{"formula": "GdNi8Si3", "sg": "No. 15", "xc": "PBE+U", "net moment [μB per atom]": 0.59}
{"formula": "Rb3CrGe2O7", "sg": "No. 194", "xc": "r2SCAN", "net moment [μB per atom]": 0.23}
{"formula": "Eu2Cd6Al3", "sg": "No. 167", "xc": "PBE+U", "net moment [μB per atom]": 0.00}
{"formula": "Rb2Nb4V2O13", "sg": "C2/m", "xc": "r2SCAN", "net moment [μB per atom]": 0.00}
{"formula": "MoReS3Se", "sg": "No. 156", "case": "+2.4% (0001) biaxial strain", "xc": "PBE", "net moment [μB per atom]": 0.08}
{"formula": "TiCoIrAl", "sg": "P4mm", "xc": "PBE", "net moment [μB per atom]": 0.26}
{"formula": "MnP-type FeP", "sg": "No. 62", "case": "+4.5% (001) biaxial strain", "xc": "r2SCAN", "net moment [μB per atom]": 0.00}
{"formula": "RbFeTe2", "sg": "No. 15", "case": "+1.5% (100) biaxial strain", "xc": "PBE", "net moment [μB per atom]": 0.00}
{"formula": "Ir3VO6", "sg": "No. 146", "xc": "r2SCAN", "net moment [μB per atom]": 0.20}
{"formula": "PdFe", "sg": "No. 166", "xc": "PBEsol", "net moment [μB per atom]": 1.60, "experiment": "Fe0.5Pd0.5 (alloy, Fm-3m): saturation moment per atom = 1.586 μB"}
{"formula": "Ba2CaIrO6", "sg": "No. 225", "xc": "LAK", "remark": "not the ground state", "net moment [μB per atom]": 0.30}
{"formula": "TiCrN2", "sg": "No. 156", "xc": "PBEsol", "net moment [μB per atom]": 0.54}